Calculated properties

MoCu (space group P4/mmm), (110) surface, 7.2 Å film by PBEsol → surface energy 2.44 J/m^2
Rh₃Sn (space group No. 221) by HSE06 (remark: doubtful: it includes the strain energy of another functional's geometry) → formation energy -0.41 eV/atom
YbMnSb2 (space group P4/nmm) by r²SCAN → max. atomic spin moment ms 4.044 μB; vs expt.: YbMnSb2 (orthorhombic Pnma): ordered moment = 3.17 μB (single crystal, for Mn, single-crystal neutron diffraction)
monazite-type lanthanum vanadate, lutetium at the lanthanum position, 1-in-4 replacement by PBEsol → calculated widest DOS gap near the Fermi level EF 3.407 eV, calculated HOMO-LUMO energy gap ΔEHL 3.407 eV; vs expt.: undoped LaVO4 (monoclinic monazite, P21/c): band gap = 3.5 eV (powder)
Cu2ZnSnSe4 (space group I-42m), Zr substituting for Sn, 1 in 5 by r²SCAN → unit-cell edge length a 5.700 Å, c lattice constant 11.37 Å, average bond length at the dopant site (4 nearest neighbors) 2.561 Å, per-atom volume change ΔV/V0 -0.135 %
MoReSe₅TeV (space group No. 8) by r2SCAN+D3(BJ) → theoretical density 7.474 g/cm³, average nearest-neighbour interatomic distance 2.510 Å, unit-cell edge length a 16.36 Å, cell length b 3.321 Å, c lattice constant 7.671 Å, conventional unit-cell parameter β 114.2 deg
CuKS (space group No. 194), neutral sulfur monovacancy, 24-atom cell, chemical potentials of the pure elements by HSE06 (remark: doubtful: it includes the strain energy of another functional's geometry) → E_f 3.80 eV
YTlSSe (space group P63mc), Te substituting for Se, 1 in 8 by PBEsol → energy of substitution 0.81 eV
AlBa₂Pt₂(10-10) (space group No. 166), d_slab = 7.5 Å by PBEsol → calculated bandgap 0.00 eV
AlCaCu(100) (space group No. 139), d_slab = 8.6 Å by optB88-vdW → work function φ 3.53 eV
Mo2As3 (space group P21/m) by LDA → electronic density of states near the Fermi level (within about 0.2 eV) 0.477 states/eV per atom
thorium disulfide (space group No. 225) by LDA → calculated bandgap 2.33 eV